DFT results

EAM (force field) predicts that the (111) surface plane of bcc Nb (thickness t = 4.8 Å) has a specific surface energy of 2.32 J/m2. Experiment gives Nb (Im-3m) a mean surface energy of 2.1 J/m² (high temperature, near melting point).

PBEsol gives the (010) surface of InGaAlN3 [Cm] (9.8 Å film) an EA of 4.10 eV.

BLYP predicts that Sn incorporated on the Bi sublattice in CdGeBi2 [#115] (Sn doping level: 6.25%) has an electronic DOS in a window of about ±0.4 eV centered on the Fermi energy of 0.547 states/eV per atom.

LDA predicts that the (100) surface plane of NiZnGa4 intermetallic [#12] (thickness t = 6.7 Å) has a work function φ of 4.46 eV.

PBEsol predicts that the yttrium scandium nitride YSc4N5 [#12] has an a-axis lattice constant of 10.68 Å, a b lattice parameter of 3.220 Å, a unit-cell parameter c of 7.900 Å, a mass density of 4.757 g/cm3, an average distance from each atom to its closest neighbor of 2.221 Å and an interaxial angle β in the conventional cell of 119.5 deg.

PBEsol predicts that the (110) surface plane of ordered Sr0.5Ca0.5 [#123] (thickness t = 8.6 Å) has a specific surface energy of 0.63 J/m2.

SevenNet-0 (machine-learned potential) predicts that a neutral As-on-Fe antisite in strontium iron arsenide SrFe2As2 [#139] (relative to the pure elements, supercell of 25 atoms) has a ΔEf of 1.37 eV.

WC predicts that Nb incorporated on the Zr sublattice in hafnium zirconium nitride HfZr2N3 [#164] (1/8 substitution) has an electronic DOS in a window of about ±0.4 eV centered on the Fermi energy of 0.329 states/eV per atom.

MACE-MPA-0 (machine-learned potential) gives O incorporated on the N sublattice (next to 3 In and 3 Sc) in scandium indium nitride Sc2InN3 [#164] (1/12 substitution) a substitution energy of -2.97 eV.

PBE+D3(BJ) gives Pb incorporated on the Ga sublattice (site 3 of 4) in ordered GaSe0.75S0.25 [#156] (1/16 substitution) an a-axis lattice constant of 3.774 Å, a unit-cell parameter c of 15.91 Å, an average distance from the impurity site to the 4 nearest atoms of 2.753 Å and a change in cell volume per atom of 2.310 %.

PBEsol predicts that the (10-11) surface of hexagonal-diamond Ge [P63/mmc] (7.7 Å film, hydrogen-capped) has a valence band maximum below the vacuum level of 4.47 eV.

PBE gives the (100) surface plane of WGeSi [#65] (thickness t = 4.7 Å) an electronic DOS in a window of about ±0.2 eV centered on the Fermi energy of 0.789 states/eV per atom.

HSE06 predicts that the (100) surface plane of ordered AlP0.2As0.8 [#119] (thickness t = 8.0 Å) has a computed bandgap of 1.83 eV.

HSE06+D3(BJ) predicts that the aluminum tantalum niobium oxide Al2TaNbO8 [#8] has a computed maximum gap around the Fermi energy of 5.256 eV and a computed energy gap between occupied and unoccupied states of 5.256 eV.

PET-OMAD-S (machine-learned potential) predicts that the (110) surface plane of HfMoN2O2 [#12] (thickness t = 11.2 Å) (remark: doubtful: the cells may differ in a second way, such as a distortion that only some of them made, so their differences needn't come from the stated change) has a specific surface energy of 0.62 J/m2.

LDA gives a two-dimensional crystal of α-GeSe (2 ML) a valence band maximum below the vacuum level of 4.79 eV. In experiments on GeSe (orthorhombic (GeS-type, Pnma)), the ionisation energy is 5.47 eV (photoemission).

WC predicts that the lithium tantalum niobium oxide Li2TaNbO6 [#148] has a computed bandgap of 2.71 eV.

PBEsol gives a neutral Ge-on-Si antisite (site 2 of 7) in Ge5Si7 [P3m1] (36-atom cell) a mean outward NN displacement Δr around the defect of 0.040 Å and a largest displacement magnitude among host-lattice atoms of 0.043 Å.

PET-OMat-S (machine-learned potential) gives Bi substituting for Te (site 1 of 4) in Cd5SeTe4 [R3m] (1 in 16) a substitution energy of 1.68 eV.

SCAN predicts that the (11-20) surface plane of beryllium tin arsenide BeSnAs2 [#160] (thickness t = 8.0 Å) has an EA of 4.60 eV.

r2SCAN gives CoTi intermetallic [#221] an elastic constant C44 of 88.86 GPa, a largest local spin magnetic moment μ_spin of 1.377 Bohr magnetons, a ν_VRH of 0.269, a polycrystalline longitudinal sound velocity of 6.459 km/s, a shear sound speed (polycrystalline) of 3.634 km/s and a θD from elastic constants of 507.6 K. Measurements on CoTi (Pm-3m) find a C44 of 68 GPa (rectangular parallelepiped resonance) and a Debye temperature of 400 K (from elastic constants, quoted from Siethoff).

r²SCAN+D4 gives a two-dimensional crystal of BiSbTe3 [#160] (2 ML) (remark: doubtful) an EA of 4.32 eV.

EAM (force field) predicts that NiAgCu2 intermetallic [#11] has a GH of 28.04 GPa, an E_Hill of 77.87 GPa, a ν_VRH of 0.389, a polycrystalline longitudinal sound velocity of 4.109 km/s, a shear sound speed (polycrystalline) of 1.753 km/s and a θD from elastic constants of 248.6 K.

SevenNet-0 (machine-learned potential) gives the neutral Zn vacancy in ordered Mg0.8Zn0.2O [#166] (relative to the pure elements, supercell of 40 atoms) a ΔEf of 4.42 eV.